| formula | space group | theory | result | lab value |
|---|---|---|---|---|
| hexagonal molybdenum ditelluride | P6<sub>3</sub>mc, no. 186 | r²SCAN+rVV10 shifted to the HSE06 gap | refractive index at long wavelengths 3.84; electronic permittivity 14.8; refractive index at 589 nm 4.70; birefringence at long wavelengths 0.829; birefringence at 589 nm 0.844; onset of direct absorption at 1 per μm 1.44 eV | MoTe2 (2H, P63/mmc): refractive index = 3.3 (at 1550 nm, along c, spectroscopic ellipsometry), electronic permittivity = 8.4 (along c, 77 K, derived from reflectance at 1.6 um, liquid-nitrogen temperature); MoTe2 (P63/mmc): size of the birefringence = 1.54 (roughly, negative, for light of 1,550 nm, by spectroscopic ellipsometry, on exfoliated multilayer flakes) |
| monoclinic C<sub>4</sub>H<sub>15</sub>NO<sub>12</sub>Si<sub>5</sub> | P2<sub>1</sub>, no. 4 | r²SCAN+rVV10 shifted to the HSE06 gap | refractive index at long wavelengths 1.53; electronic permittivity 2.33; refractive index at 589 nm 1.53; birefringence at long wavelengths 0.006; birefringence at 589 nm 0.006; Abbe number 86 | - |
| tetragonal KAcSnO<sub>4</sub> | I4mm, no. 107 | r²SCAN shifted to the HSE06 gap | refractive index at long wavelengths 1.91; electronic permittivity 3.64; refractive index at 589 nm 1.94; birefringence at long wavelengths 0.030; birefringence at 589 nm 0.032; Abbe number 39 | - |
| monoclinic ThSn<sub>2</sub>F<sub>8</sub> | C2/m, no. 12 | r²SCAN+rVV10 shifted to the HSE06 gap | refractive index at long wavelengths 1.79; electronic permittivity 3.20; refractive index at 589 nm 1.82; birefringence at long wavelengths 0.025; birefringence at 589 nm 0.029; Abbe number 35 | - |